[revTPSS] Co4 Mn1 Ni3 [P-4m2, No. 115]: average DOS within approximately ±0.2 eV of the Fermi level = 0.944 states/eV per atom, electron spin polarization in an energy window around EF = -52.73 %, max. atomic spin moment ms = 3.124 μB
[DFT (PBE)] As1 Au1 O2 [P4mm, No. 99] (remark: doubtful: the average over energy may be far from the value at the Fermi level itself, and can even change the other way): average DOS within approximately ±0.2 eV of the Fermi level = 0.225 states/eV per atom
[DFT (PBEsol)] Mn3Ru3Ge2 [Amm2]: average DOS within approximately ±0.2 eV of the Fermi level = 0.945 states/eV per atom, electron spin polarization in an energy window around EF = -8.04 %, max. atomic spin moment ms = 2.483 μB
[DFT (PBEsol)] famatinite Cu3SbS4, +2% biaxial strain in the (001) plane: average DOS within approximately ±0.2 eV of the Fermi level = 0.277 states/eV per atom, E(ε) − E(0) = 3.561 meV/atom, average in-plane stress (tensile positive) = 1.512 GPa
[DFT-LDA] C2 Cr1 Ti1 [R-3m, No. 166], -0.8% biaxial strain in the (11-20) plane: average DOS within approximately ±0.2 eV of the Fermi level = 0.494 states/eV per atom, average band velocity magnitude at EF = 2.831 10⁵ m/s
[rev-vdW-DF2] B1 Ga1 N1 P1 [P3m1, No. 156], at 2 GPa: average DOS within approximately ±0.2 eV of the Fermi level = 0.163 states/eV per atom, average band velocity magnitude at EF = 11.69 10⁵ m/s
[DFT-LDA] TaMoSe4, sheet: average DOS within approximately ±0.2 eV of the Fermi level = 0.592 states/eV per atom
[MS2] Bi1 P1 Pt2 Sr1 [I4mm, No. 107]: average DOS within approximately ±0.2 eV of the Fermi level = 0.496 states/eV per atom
[DFT-LDA] Fe4CoPd [Pm]: average DOS within approximately ±0.2 eV of the Fermi level = 0.919 states/eV per atom, electron spin polarization in an energy window around EF = -32.13 %, max. atomic spin moment ms = 2.698 μB
[r2SCAN meta-GGA] yttrium hexaboride [Pm-3m, No. 221], +0.75% biaxial strain in the (111) plane: average DOS within approximately ±0.2 eV of the Fermi level = 0.118 states/eV per atom, E(ε) − E(0) = 0.578 meV/atom, average in-plane stress (tensile positive) = 1.437 GPa
[DFT (PBEsol)] B2 iron monoaluminide, -1% biaxial strain in the (110) plane: average DOS within approximately ±0.2 eV of the Fermi level = 1.043 states/eV per atom, average band velocity magnitude at EF = 3.256 10⁵ m/s, electron spin polarization in an energy window around EF = -72.66 %, max. atomic spin moment ms = 0.730 μB, E(ε) − E(0) = 3.145 meV/atom [experiment: unstrained FeAl (Pm-3m): ordered moment = 0 μB (for Fe)]
[DFT (PBEsol)] Mo3 N4 Ti1 [P-6m2, No. 187], -0.8% uniaxial strain along [11-20]: average DOS within approximately ±0.2 eV of the Fermi level = 0.437 states/eV per atom, E(ε) − E(0) = 1.050 meV/atom, uniaxial normal stress (compression negative) = -4.242 GPa
[LDA (VWN)] Mo1 S4 Ti1 [P-6m2, No. 187], on the lattice of ZrMoS4 (remark: doubtful): average DOS within approximately ±0.2 eV of the Fermi level = 0.280 states/eV per atom
[DFT (PBE)] ordered In0.5Al0.5P0.5Sb0.5 [Pmm2, No. 25]: average DOS within approximately ±0.2 eV of the Fermi level = 0.365 states/eV per atom, average band velocity magnitude at EF = 9.422 10⁵ m/s
[DFT (PBE)] C1 Nb1 V1 [P3m1, No. 156]: average DOS within approximately ±0.2 eV of the Fermi level = 0.561 states/eV per atom, average band velocity magnitude at EF = 2.238 10⁵ m/s
[vdW-DF-cx] Hg1 Pb1 S2 [Amm2, No. 38]: average DOS within approximately ±0.2 eV of the Fermi level = 0.340 states/eV per atom, average band velocity magnitude at EF = 3.716 10⁵ m/s
[DFT (PBE)] ZrTiN2 [R-3m]: average DOS within approximately ±0.2 eV of the Fermi level = 0.409 states/eV per atom, energy relative to the P3m1 phase = -1.66 meV/atom
[DFT (PBEsol)] Au1 Sb1 Sn8 [C222, No. 21], -0.75% biaxial strain in the (010) plane: average DOS within approximately ±0.2 eV of the Fermi level = 0.466 states/eV per atom
[r2SCAN meta-GGA] Pt1 Si4 Ti1 Zr2 [Pm, No. 6], +2% biaxial strain in the (100) plane, other dimensions held: average DOS within approximately ±0.2 eV of the Fermi level = 0.422 states/eV per atom, E(ε) − E(0) = 11.37 meV/atom, average in-plane stress (tensile positive) = 5.322 GPa
[optB86b-vdW] rock-salt TiN [Fm-3m]: average DOS within approximately ±0.2 eV of the Fermi level = 0.414 states/eV per atom, average band velocity magnitude at EF = 7.114 10⁵ m/s
[DFT (PBEsol)] Ti4MoC5 [R-3m], +1.5% uniaxial strain along [0001]: average DOS within approximately ±0.2 eV of the Fermi level = 0.242 states/eV per atom
[r2SCAN meta-GGA] Hf1 Te4 W1, two-dimensional structure: average DOS within approximately ±0.2 eV of the Fermi level = 0.586 states/eV per atom
[TPSS] As3 Sb1 W1 [R-3c, No. 167]: average DOS within approximately ±0.2 eV of the Fermi level = 0.480 states/eV per atom
[r2SCAN meta-GGA] Hf1 S2 Se2 Ta1, two-dimensional structure: average DOS within approximately ±0.2 eV of the Fermi level = 0.340 states/eV per atom